Fe-Ni compound Fe7Ni5 in P4/mmm by r2SCAN => volume 11.3 Å³ per atom
LaAg(CO3)2 in Pmc21 by r²SCAN+rVV10 => volume 12.2 Å³ per atom
KCaPt6B2 in P6/mmm by r²SCAN+rVV10 => volume 15.4 Å³ per atom
γ-TeO2 by HSE06 => volume 16.5 Å³ per atom [experiment: volume 15.23 Å³/atom (diffraction)]
Hf2TaC3 (hafnium tantalum carbide) in Pnma by r2SCAN => volume 11.9 Å³ per atom
LaNi2As2 in P4/nmm by r2SCAN => volume 17.0 Å³ per atom
Ca2TiO4 in I4/mmm by r2SCAN => volume 12.4 Å³ per atom
GeSb4Te6S in P-3m1 by HSE06+D3 => volume 28.3 Å³ per atom
BiCu3S4 (bismuth copper sulfide) in Pmn2_1 by r2SCAN => volume 20.2 Å³ per atom
α-Li2O by r2SCAN => volume 8.0 Å³ per atom [experiment: volume 8.22 Å³/atom (diffraction)]
Y3SbTe2 in P-3m1 by r²SCAN+rVV10 => volume 29.2 Å³ per atom
AgTaWO6 in R3 by r²SCAN+rVV10 => volume 12.7 Å³ per atom
Sc-Hf-Sn compound ScHfSn in P4/nmm by r2SCAN => volume 23.3 Å³ per atom
Zr7Ta8ReC16 (zirconium tantalum rhenium carbide) in P-1 by PBEsol => volume 11.6 Å³ per atom
SrMg8Cd15S24 (strontium magnesium cadmium sulfide) in P1 by r²SCANh => volume 24.7 Å³ per atom
tetragonal NaNbO3 in P4/mbm by r2SCAN => volume 11.9 Å³ per atom [experiment: NaNbO3 (Pbcm): volume 11.88 Å³/atom (diffraction)]
ScTi3N4 (scandium titanium nitride) in Cmmm by r2SCAN => volume 9.9 Å³ per atom
Ag-Au-Ga compound AgAu5Ga in P4/mmm by r2SCAN => volume 18.0 Å³ per atom
Sr6Ge2O in P2_1/c by r²SCAN+rVV10 => volume 31.1 Å³ per atom
ordered Hf0.5Zr0.5O2 in P2_1/c by HSE06 => volume 12.7 Å³ per atom
Li7W5O16 (lithium tungsten oxide) in P1 by r²SCAN+U => volume 11.1 Å³ per atom
Cs3Bi2Cl6F3 in P-3m1 by HSE06 => volume 30.7 Å³ per atom
Ta-Be compound Ta2Be17 in R-3m by r2SCAN => volume 8.8 Å³ per atom
Cd7Pb2 in R-3m by r2SCAN => volume 24.9 Å³ per atom